Computed values

Formula & Symmetry & Case & Method & Remark & Result & measured \\
\hline
SnGe$_{3}$ & P-4m2, No. 115 & under biaxial strain of +1% in the (100) plane & PET-OMAD-S (machine-learned potential) & - & lowest optical phonon at the zone centre (negative if imaginary) 55.56 cm⁻¹ & - \\
MnFe$_{3}$N & P4/mmm, No. 123 & - & DFT (PBEsol) & - & volume 10.4 Å³/atom & - \\
CrNbC2 & P4/mmm & - & revPBE & - & elastic constant C12 160.4 GPa; elastic constant C13 97.99 GPa; elastic constant C33 535.4 GPa; elastic constant C44 137.6 GPa; largest spin moment on one atom 1.970 μB & - \\
orthorhombic perovskite BTO & - & under biaxial strain of -2.4% in the (001) plane & DFT (PBEsol) & - & longest distance from O to its first shell of neighbours 1.942 Å; strain normal to the (001) plane 1.425 % & - \\
Ge$_{4}$S$_{2}$SeTe & Pm, No. 6 & under biaxial strain of +1% in the (001) plane & HSE06@PBE & - & calculated band gap 1.24 eV & - \\
bcc magnesium metal & - & - & DFT (PBEsol) & doubtful & mean Fermi velocity 11.01 10⁵ m/s & - \\
HfTi$_{3}$Si$_{3}$Ge & Pm, No. 6 & - & PET-OMAD-S (machine-learned potential) & without LO-TO splitting & highest zone-center phonon 438 cm-1 & - \\
pyrite-type CdS2 & Pa-3 & - & MACE-MPA-0+D3(BJ) (machine-learned potential) & - & formation energy -0.47 eV/atom & - \\
eta2-AlCu & - & under biaxial strain of +0.8% in the (100) plane & EAM (force field) & - & energy relative to the unstrained cell 1.216 meV/atom; mean in-plane stress, positive in tension 1.797 GPa & - \\
GaAl$_{2}$PAs$_{2}$ & P3m1, No. 156 & under biaxial strain of +1% in the (0001) plane & DFT (PBEsol) & without LO-TO splitting & highest zone-center phonon 399 cm-1 & - \\
Mg$_{2}$ZnO$_{3}$ & P-3m1, No. 164 & under biaxial strain of +3% in the (0001) plane & DFT-LDA & - & calculated smallest direct gap 3.212 eV & - \\
Sc2V2GeSi & P4mm & +1% uniaxial strain along [100] & DFT-LDA & - & magnetic moment 0.00 μB/atom & - \\
orthorhombic zinc germanium nitride & - & - & DFT-LDA & - & volume 11.0 Å³/atom & volume 11.40 Å³/atom (diffraction) \\
rhenium ditelluride (ReTe$_{2}$) & Pa-3, No. 205 & (110)-plane biaxial strain: +1.6%, cell clamped out of plane & DFT (PBE) & - & density of states within about 0.4 eV of the Fermi level 0.919 states/eV per atom; spin polarisation near the Fermi level -40.20 %; largest spin moment on one atom 0.608 μB; energy relative to the unstrained cell 9.478 meV/atom; mean in-plane stress, positive in tension 3.909 GPa & - \\
Ti3ReTe8 & P-6m2 & at 0.5 GPa & DFT (r2SCAN) & - & density of states within about 0.4 eV of the Fermi level 0.458 states/eV per atom & - \\
SrPbZr$_{2}$O$_{6}$ & I-42m, No. 121 & under biaxial strain of +3% in the (001) plane & MACE-MPA-0 (machine-learned potential) & - & volume 15.2 Å³/atom & - \\
Pb$_{2}$TiTaO$_{6}$ & P4/mmm, No. 123 & - & MACE-MPA-0 (machine-learned potential) & without LO-TO splitting & highest zone-center phonon 541 cm-1 & - \\
Pb$_{2}$HfTiO$_{6}$ & Pmm2, No. 25 & - & RPBE & doubtful & electron effective mass 1.17 m_e & - \\
stannite CZTSe & - & at 8 GPa & DFT (PBEsol) & - & change in volume -9.166 % & - \\
stishovite (silicon dioxide) & - & - & non-SCC DFTB (tight binding) & - & energy relative to the I-4m2 structure 154.4 meV/atom & - \\
PtCu & P4mm, No. 99 & -4.5% [100] uniaxial strain & PET-OMAD-S (machine-learned potential) & - & energy relative to the unstrained cell 22.88 meV/atom; uniaxial stress, positive in tension -13.79 GPa & - \\
LaAg$_{2}$In & Fm-3m, No. 225 & under biaxial strain of +0.75% in the (110) plane & MACE-MPA-0 (machine-learned potential) & - & volume 24.2 Å³/atom & unstrained LaAg2In (Fm-3m): volume 22.90 Å³/atom (diffraction) \\
alpha-tin & - & - & DFT (PBE) & without LO-TO splitting & highest zone-center phonon 175 cm-1 & Sn (alpha (diamond cubic), Fd-3m): highest zone-centre phonon 196.7 cm⁻¹ (film, 300 K, Raman mapping) \\
MgPb & Pmma, No. 51 & under biaxial strain of +3% in the (001) plane & DFT (r2SCAN) & without LO-TO splitting & highest zone-center phonon 181 cm-1 & - \\